Sr2Cu3Ge [R-3m]; HISS; density of states N(E) averaged over approximately E_F ± 0.2 eV 0.386 states/eV per atom
Mg2HfO4 [Imma]; r²SCAN; frequency of the lowest Γ-point optical mode (negative values denote imaginary frequencies) 80.65 cm⁻¹; mean high-frequency relative permittivity 3.357; orientationally averaged refractive index in the long-wavelength limit 1.832
MoInZn2 [P4/mmm]; mBEEF; V/N 17 Å^3/atom
Cu3PSe4 (copper selenophosphate) [I-42m]; PBE0; calculated band gap E_g 2.0 eV; vs experimental value: Cu3PSe4 (Pmn21): band gap 1.35 eV (optical band gap)
GdPd2In [Fm-3m], +2% biaxial strain in the (001) plane, other dimensions held; WC; density of states N(E) averaged over approximately E_F ± 0.2 eV 0.582 states/eV per atom; mean Fermi velocity ⟨v_F⟩ 6.112 10⁵ m/s; spin polarization near E_F -1.87 %; largest on-site spin moment 6.986 μ_B
Co3NiAl4 [Im-3m]; HSEsol; density of states N(E) averaged over approximately E_F ± 0.2 eV 0.272 states/eV per atom; spin polarization near E_F -17.32 %; largest on-site spin moment 1.169 μ_B
HfZrPtS6 [P3m1]; HSE06+D3(BJ); calculated band gap E_g 1.3 eV
Mg2GaPN4 [Pmn21]; PBEsol+D3(BJ); calculated band gap E_g 2.6 eV
HfNb3CN3 [P3m1]; WC (remark: doubtful: it includes the strain energy of another functional's geometry); formation energy per atom -1.3 eV atom⁻¹
LaAs2O4I [P4/mmm]; SCAN; calculated band gap E_g 0.0 eV
ZrCu2Zn [Fm-3m]; PBEsol; a 6.128 Å; mass per unit volume 8.187 g/cm³; mean nearest-neighbour distance 2.654 Å; vs experimental value: a = 6.18 Å (diffraction)
H2AlCl5 [P1]; evGW0@r2SCAN; calculated band gap E_g 9.2 eV
Ba2Au [P-3m1]; HISS+SOC; density of states N(E) averaged over approximately E_F ± 0.2 eV 0.741 states/eV per atom; mean Fermi velocity ⟨v_F⟩ 4.494 10⁵ m/s
Pt7Ag [Fm-3m], on the lattice of Pt7Ni; PBEsol+SOC (remark: doubtful); density of states N(E) averaged over approximately E_F ± 0.2 eV 1.189 states/eV per atom
Heusler ScPd2In [Fm-3m]; OFR2; density of states N(E) averaged over approximately E_F ± 0.2 eV 0.480 states/eV per atom; mean Fermi velocity ⟨v_F⟩ 6.593 10⁵ m/s
LiSe8 [C2/m]; HSE06+D3(BJ); formation energy per atom 0.0 eV atom⁻¹
AgInC4N4 [P-43m], at 3 GPa; PET-OMAD-S (machine-learned potential); V/N 24 Å^3/atom
V3MoS5Se3 [P3m1]; optB86b-vdW; net spin moment 0.2 μB/atom
SrCa2PbTeSe3 [Pm]; HSE06; calculated band gap E_g 2.8 eV
BeCdGe2P4 [I-4]; LMBJ; hole effective mass m_h* harmonically averaged over directions 0.306 m0
3R-indium(II) selenide; HSE06+D3(BJ); calculated E_g^dir 1.150 eV; vs experimental value: smallest direct gap 1.35 eV (rhombohedral)
InGaSSe [P3m1], -1.5% biaxial strain in the (0001) plane; r2SCAN+D3(BJ); calculated E_g^dir 1.303 eV
wurtzite ZnS [P63mc]; PET-OMat-S (machine-learned potential); average lattice thermal conductivity at room temperature 32.49 W m⁻¹ K⁻¹; phonon thermal conductivity κ_ph in the plane normal to c at room temperature 32.47 W m⁻¹ K⁻¹; phonon thermal conductivity along the c-axis at room temperature 32.54 W m⁻¹ K⁻¹; direction-averaged lattice contribution to the thermal conductivity at room temperature with every element isotopically pure 35.75 W m⁻¹ K⁻¹; vs experimental value: ZnS (F-43m): thermal conductivity 27 W/(m K) (m-ZnS grade); ZnS (phase not stated): thermal conductivity 0.27 W/(cm K) (300 K, pulse method); ZnS (wurtzite, P63mc): thermal conductivity 27 W/(m K) (in the basal plane)
CsTaOBr2Cl2 [C2]; r²SCAN; formation energy per atom -2.0 eV atom⁻¹